DFT results

We ran PBE0@PBE on Cd3Se2Te (P3m1) (ordered P3m1 structure with 33% unlike-atom pairs) and found that its computed direct gap E_g,dir is 1.504 eV.
When ordered Li0.5K0.5Br (P4/mmm) is calculated with DFT (PBE), the computed direct gap E_g,dir is 3.365 eV.
When ordered Hf0.25Zr0.25Ti0.5O2 (P-4m2) is calculated with GW (G₀W₀@PBE), the computed direct gap E_g,dir is 4.163 eV.
When In6P5As (Cm) is calculated with r2SCAN+D3(BJ), the computed direct gap E_g,dir is 0.820 eV.
We ran HSE06@PBE on h-BN (P63/mmc) ((0001) plane strained biaxially by -0.75%) and found that its computed direct gap E_g,dir is 4.876 eV. As measured, BN (hexagonal (h-BN), P63/mmc) has a smallest direct gap of 6.4 eV (film, 300 K, photocurrent spectroscopy).
When ordered W0.5Mo0.5STe (P-6m2) (at 2 gigapascals) is calculated with HSE06 hybrid DFT (remark: doubtful: the step to a band edge, which was taken from another method's bands, may not hold here), the computed direct gap E_g,dir is 0.664 eV.
We ran rSCAN on SrSc2ZrO6 (R32) and found that its computed direct gap E_g,dir is 3.597 eV.
When tetragonal HfO2 is calculated with B3LYP, the computed direct gap E_g,dir is 6.708 eV. In the lab, HfO2 (phase not stated) shows a smallest direct gap of 5.9 eV.
We ran HSE06@PBE on Na2Zn2CSe (P4mm) (+1.2% uniaxial strain parallel to [001]) and found that its computed direct gap E_g,dir is 1.295 eV.
When chalcopyrite CuGaTe2 (I-42d) (+1.5% [001] uniaxial strain, lateral dimensions fixed) is calculated with DFT (PBE), the computed direct gap E_g,dir is 0.147 eV. As measured, unstrained CuGaTe2 (I-42d) has a band gap of 1.24 eV (at about 300 K).
We ran PBE+D3 on ordered Ga0.5Al1.5O3 (R3) ((0001) plane strained biaxially by -1.2%) and found that its computed direct gap E_g,dir is 4.732 eV. As measured, Ga0.5Al1.5O3 (alloy, R-3c) has a band gap of 7.88 eV (film, XPS energy-loss onset).
We ran BLYP on SrAl2HfO6 (I-42m) and found that its computed direct gap E_g,dir is 3.447 eV.
We ran DFT (PBEsol) on ordered Ba0.5Ca0.5F2 (R-3m) and found that its computed direct gap E_g,dir is 6.430 eV.
When sillimanite (Al2SiO5) is calculated with HSE06@PBE, the computed direct gap E_g,dir is 7.260 eV. Experimentally, Al2SiO5 (Pnma) has a band gap of 9.1 eV (single crystal, XPS valence edge plus core-level electron energy loss onset).
When 3C-SiC ((110) plane strained biaxially by +2.25%) is calculated with HSE06@PBE, the computed direct gap E_g,dir is 5.391 eV. Experimentally, unstrained SiC (cubic, F-43m) has a smallest direct gap of 6.0 eV (300 K).
We ran GW (G₀W₀@PBE) on zinc-blende ZnS (+0.75% uniaxial strain parallel to [111]) and found that its computed direct gap E_g,dir is 3.295 eV. Measurements on unstrained ZnS (sphalerite, F-43m) find a band gap of 3.6 eV (at Γ).